Computed values

When Ni (nickel) (No. 229) is calculated with LDA (VWN), the density of states within about 0.2 eV of the Fermi level is 1.896 states/eV per atom, the mean Fermi velocity is 2.414 10⁵ m/s, the spin polarisation near the Fermi level is -60.16 % and the largest spin moment on one atom is 0.536 μB. When Ni (Fm-3m) is measured, the ordered moment is 0.6 μB (for Ni, reduced to saturation at 0 K).

When dolomite-type MgCdC2O6 (No. 148) is calculated with MACE-MPA-0 (machine-learned potential), the volume is 10.7 Å³ per atom. Measurements on it find a volume of 10.30 Å³/atom (diffraction).

When Ba3Mn2O8 (barium manganate(V)) (No. 166) is calculated with GGA-PBEsol, the formation energy is -2.42 eV per atom.

When Sn2SiGeSe8 (No. 44) is calculated with MACE-MPA-0 (machine-learned potential), the volume is 25.9 Å³ per atom.

When Al2PAs (No. 8) is calculated with PW91, the volume is 22.1 Å³ per atom.

When GeSiO4 (No. 20) is calculated with r²SCAN, the lowest optical phonon at the zone centre (negative if imaginary) is 64.02 cm⁻¹.

We ran GGA-PBE on SrCa2F6 (I4/mmm) (-2% biaxial strain in the (001) plane) and found that its mean electron effective mass is 0.58 electron masses.

When K4P3 (No. 63) is calculated with PET-OMat-S (machine-learned potential), the formation energy is -0.39 eV per atom.

When Sr2ZrHfO6 (P4mm) is calculated with RPBE (remark: doubtful: it includes the strain energy of another functional's geometry), the energy relative to the P4/mmm structure is -2.04 meV/atom.

When Pt3Pd3Sb2 (No. 119) is calculated with MACE-MPA-0 (machine-learned potential), the bulk modulus is 169 GPa.

We ran PBE+D3(BJ) on MoCrO6 (No. 6) and found that its shear modulus (Hill average) is 9.30 GPa, its Young's modulus (Hill average) is 24.52 GPa and its Poisson's ratio (Hill average) is 0.318.

We ran MACE-MPA-0 (machine-learned potential) on Au3Ag3Sn2 (No. 38) (biaxial ε∥ = -2.4%, (001) plane) and found that its volume is 19.4 Å³ per atom.

When Fe2CoPt (Cmcm) is calculated with EAM (force field), the volume is 11.6 Å³ per atom.

When NaCuO (I4/mmm) is calculated with RPBE, the mean electron effective mass is 0.63 electron masses.

We ran GGA-PBEsol on a 2D form of Sn5S9Se (isotropic in-plane strain of +3%) (remark: doubtful) and found that its mean electron effective mass is 0.39 electron masses.

We ran MACE-MPA-0 (machine-learned potential) on Ga2ScAlO6 (No. 148) and found that its shear modulus (Hill average) is 90.87 GPa, its Young's modulus (Hill average) is 229.7 GPa, its elastic constant C11 is 347.3 GPa, its elastic constant C12 is 133.0 GPa, its elastic constant C13 is 69.90 GPa and its elastic constant C33 is 254.0 GPa.

When Ba2AlNbO6 (Fm-3m) is calculated with SevenNet-0+D3(BJ) (machine-learned potential), the bulk modulus is 157 GPa.

When KYMo2O6 (No. 187) is calculated with GGA-PBE, the density is 5.123 g/cm³, the mean distance to the nearest neighbour is 2.172 Å, the lattice constant a is 5.500 Å, the lattice constant c is 5.146 Å and the mean distance from the Mo site to its 6 nearest neighbours is 2.030 Å.

When cubic barium titanate is calculated with GGA-PBE, the volume is 13.1 Å³ per atom. As measured, it has a volume of 13.61 Å³/atom (diffraction).

We ran PET-OMAD-S (machine-learned potential) on Ti2HfCN2 (No. 44) and found that its volume is 10.3 Å³ per atom.

We ran GGA-PBEsol on wurtzite SiGe (P63mc) (+3.6% biaxial strain in the (0001) plane) and found that its lowest optical phonon at the zone centre (negative if imaginary) is 66.87 cm⁻¹.

We ran HSE on chalcopyrite AgInSe2 (I-42d) and found that its calculated smallest direct gap is 0.933 eV. In the lab, it shows a band gap of 1.18 eV.

We ran GGA-PBEsol on AgAuO (No. 67) (uniaxial strain ε = +0.8% along [100]) and found that its lattice constant a is 6.408 Å, its lattice constant b is 7.592 Å, its lattice constant c is 4.224 Å, its density is 10.37 g/cm³, its mean distance to the nearest neighbour is 2.034 Å and its shortest distance from Au to its first shell of neighbours is 1.996 Å.

When layered perovskite rubidium tetrafluoromanganate(II) (biaxial ε∥ = +1.5%, (001) plane) is calculated with DFT-LDA, the net magnetic moment is 0.00 μB per atom.

We ran GGA-PBE on Hf2ZrTiO8 (No. 111) (ε = +1.6% along [100], all other strain components zero) and found that its mean distance to the nearest neighbour is 2.007 Å, its shortest distance from Zr to its first shell of neighbours is 2.114 Å and its longest distance from Zr to its first shell of neighbours is 2.370 Å.

When SrTaTe3 (P63/mmc) is calculated with PET-OMat-S (machine-learned potential), the volume is 32.0 Å³ per atom.

We ran HSE on cubic CsMnF3 (Pm-3m) and found that its net magnetic moment is 0.00 μB per atom.

We ran GGA-PBEsol on AlGaMgO4 (No. 160) (at a pressure of 9 GPa) and found that its static dielectric constant is 11.4.

When Sn4GeS3Te2 (No. 160) (biaxial ε∥ = -1%, (0001) plane) is calculated with PET-OMAD-S (machine-learned potential), the volume is 25.1 Å³ per atom.

We ran GGA-PBEsol on a sheet of Tl4O3 and found that its calculated band gap is 0.96 eV.

When CsScMo2O8 (P-3m1) (-0.5% uniaxial strain along [1-100]) is calculated with GGA-PBE, the mean transverse strain is 0.180 %.

When CoCu (No. 141) is calculated with GGA-PBE, the net magnetic moment is 0.82 μB per atom.